DFT (PBEsol) run on AuAg in Pm-3m (remark: doubtful) finished: mean Fermi velocity ⟨vF⟩ = 11.38 10⁵ m/s
r2SCAN meta-GGA run on PdPt2NiGe2 in P3m1, trigonal, +3% [1-100] uniaxial strain, lateral dimensions fixed finished: average DOS within approximately ±0.2 eV of the Fermi level = 0.382 states/eV per atom, E(ε) − E(0) = 9.821 meV atom⁻¹, uniaxial normal stress (compression negative) = 6.899 GPa
EAM (force field) run on Ni3CuAl2 in P3m1, trigonal, -1.2% (11-20) biaxial strain (remark: doubtful: it relaxed to a cell whose proportions differ from the given one's by over 8%) finished: average volume per atom = 12.6 A^3/atom
PET-OMat-S (machine-learned potential) run on PbZn2SeTe2 in P3m1 finished: formation energy from the elements = -0.40 eV per atom
DFT-LDA run on V3MoC4 in P4/mmm, tetragonal finished: average DOS within approximately ±0.2 eV of the Fermi level = 0.555 states/eV per atom
HSE06 hybrid DFT run on K2AgYb3S6 in C2/m, monoclinic (remark: doubtful: a missing or small moment may come from starting with too little spin, or none) finished: calculated energy band gap = 0.00 eV
DFT (PBEsol) run on SrPdFeP2 in F222, orthorhombic finished: average DOS within approximately ±0.4 eV of the Fermi level = 0.562 states/eV per atom, largest on-site spin moment = 1.856 μB
revTPSS run on Cu2MnSiS3Se in Cm finished: largest on-site spin moment = 4.276 μB
r2SCAN meta-GGA run on ScZr2In3 in Cmmm, -3.6% biaxial strain in the (010) plane finished: average volume per atom = 21.2 A^3/atom
r2SCAN+D3(BJ) run on SnMo2S4Te2 in P3m1, trigonal finished: crystal density = 5.718 g/cm3, ⟨dNN⟩ = 2.575 Å, unit cell dimension a = 3.422 Å, c-axis lattice parameter = 19.87 Å, Sn-site bond length averaged over the 6 nearest neighbours = 2.555 Å
MACE-MPA-0 (machine-learned potential) run on Cs2ThBr6 in Fm-3m, cubic finished: formation energy from the elements = -2.03 eV per atom
DFT (PBEsol) run on Mn3P4 in Immm finished: average volume per atom = 12.4 A^3/atom
PET-OMat-S (machine-learned potential) run on Cu8Sn in I4/mmm, tetragonal finished: average volume per atom = 13.0 A^3/atom
DFT (PBEsol) run on Li3Tl in Fm-3m, cubic finished: bulk modulus K = 26 GPa
DFT (PBEsol) run on vacancy-ordered double perovskite rubidium hexachlorostannate finished: calculated Eg (direct) = 2.437 eV; vs experiment: optical gap = 4.42 eV (powder, diffuse reflectance)
r2SCAN meta-GGA run on HfZrTiNi4As3P in Pm, monoclinic, (001)-plane biaxial strain: +2%, cell clamped out of plane finished: E(ε) − E(0) = 11.62 meV atom⁻¹, mean in-plane stress σ∥ (positive = tensile) = 6.098 GPa
DFT (PBEsol) run on CuAuBi2Te6 in Cm, monoclinic, +0.8% [001] uniaxial strain finished: E(ε) − E(0) = 0.259 meV atom⁻¹, uniaxial normal stress (compression negative) = 0.326 GPa
DFT (PBEsol) run on Ti3O in R32, at 6 GPa finished: average DOS within approximately ±0.4 eV of the Fermi level = 0.696 states/eV per atom
r2SCAN meta-GGA run on Bi2GeO5 in Cmc21, orthorhombic finished: median photon energy of the optical transitions = 7.261 eV
SOGGA11 run on LiSrHfNbO6 in F-43m, cubic (remark: without LO-TO splitting) finished: top zone-centre optical mode = 892 cm^-1
HSE06 hybrid DFT run on La2WO6 in Pmn21, orthorhombic, -2.25% (001) biaxial strain finished: calculated Eg (direct) = 4.372 eV
PET-OMAD-S (machine-learned potential) run on In3B2SbAs4 in Imm2, orthorhombic, -2.4% [100] uniaxial strain finished: average volume per atom = 22.4 A^3/atom
optB88-vdW run on U3RuRh2Sn3 in P-6, hexagonal finished: average DOS within approximately ±0.2 eV of the Fermi level = 1.596 states/eV per atom, degree of spin polarisation around EF = 82.99 %, largest on-site spin moment = 1.874 μB
sX-LDA run on thorium nitride fluoride in R-3m, rhombohedral finished: calculated Eg (direct) = 2.886 eV; vs experiment: band gap = 3.0 eV (approximate experimental value)
r2SCAN meta-GGA run on Ti5Te8 in C2/m, monoclinic finished: average volume per atom = 26.1 A^3/atom
HSE06 hybrid DFT run on Sn5STe4 in R-3m, rhombohedral (remark: doubtful: it includes the strain energy of another functional's geometry) finished: formation energy from the elements = -0.27 eV per atom
r2SCAN+rVV10 run on SnPt3S8 in C2/m, monoclinic, +1.2% (100) biaxial strain finished: direction-averaged hole mass mh (harmonic mean) = 1.149 mₑ, E(ε) − E(0) = 3.495 meV atom⁻¹, mean in-plane stress σ∥ (positive = tensile) = 2.350 GPa
DFT (PBEsol) run on AuSn in Pm-3m, cubic finished: crystal density = 12.38 g/cm3, ⟨dNN⟩ = 3.018 Å, unit cell dimension a = 3.485 Å, shortest interatomic distance involving Au = 3.018 Å; vs experiment: AuSn (δ, NiAs type, P63/mmc): density = 11.74 g/cm³
r2SCAN meta-GGA run on HfVSi in P4/nmm, tetragonal finished: unit cell dimension a = 3.645 Å, c-axis lattice parameter = 7.144 Å, crystal density = 9.010 g/cm3, ⟨dNN⟩ = 2.592 Å; vs experiment: a = 3.662, c = 7.135 Å (PbFCl type)
DFT (PBEsol) run on K4In4Po3Te in Cm, monoclinic finished: calculated energy band gap = 0.00 eV
PET-MAD-S 1.6 (machine-learned potential) run on tin telluride in P63/mmc, hexagonal finished: arithmetic mean of the Voigt and Reuss shear moduli = 19.07 GPa, Hill-averaged Young's modulus = 48.95 GPa, c11 = 50.82 GPa, c12 = 28.19 GPa, c13 = 29.08 GPa, c33 = 67.98 GPa; vs experiment: SnTe (Fm-3m): shear modulus = 20.8 GPa (isotropic average of measured elastic constants), Young's modulus = 51.2 GPa (ultrasonic pulse echo)
HSE06 hybrid DFT run on lanthanum yttrium oxide in Imma, orthorhombic, +2% (100) biaxial strain finished: calculated Eg (direct) = 4.963 eV, direction-averaged hole mass mh (harmonic mean) = 1.076 mₑ, E(ε) − E(0) = 10.34 meV atom⁻¹, mean in-plane stress σ∥ (positive = tensile) = 5.300 GPa